Simulation summary

CsSbTe2 (R-3m)
functional: HSE06
volume: 39 Å³/atom

ZrTiSnS6 (Cm)
functional: r2SCAN+D3(BJ)
volume: 22 Å³/atom

Nb3Zn2In (P4/mmm)
functional: HSE06
volume: 17 Å³/atom

CuAgCdGeS3Se (P1)
functional: LC-ωPBE
volume: 21 Å³/atom

FeCo4Mn (P6/mmm), -1.2% uniaxial strain along [0001]
functional: r2SCAN
remark: doubtful
volume: 12 Å³/atom

MgInCl3 (Pm-3m)
functional: HSE06
volume: 25 Å³/atom

PtAu3 (P4/mmm)
functional: HSE06
volume: 17 Å³/atom

Zr2CoAs4 (P-4m2)
functional: PET-OMat-S (machine-learned potential)
volume: 18 Å³/atom

Zr2VFe3 (R-3m), at 16 GPa
functional: LDA
remark: doubtful: it relaxed to a cell whose proportions differ from the given one's by over 8%
volume: 13 Å³/atom

MgPd5 (Cmmm), +2.4% biaxial strain in the (001) plane
functional: rMS-RPBEl
volume: 15 Å³/atom

YScCS (R3m)
functional: r2SCAN
volume: 17 Å³/atom

Ga3AlAs4 (P-4m2)
functional: N12
volume: 22 Å³/atom

In6P3AsSb2 (P3m1)
functional: PET-OMat-S (machine-learned potential)
volume: 30 Å³/atom

BaS2 (I4/mcm), +1% biaxial strain in the (001) plane
functional: vdW-DF2
volume: 30 Å³/atom
experiment: unstrained BaS2 (C2/c): volume 29.04 Å³/atom (diffraction)

MoRh (P4/mmm)
functional: HSE06
volume: 14 Å³/atom

Ba2Pd2SiGe5 (Amm2)
functional: HISS
volume: 21 Å³/atom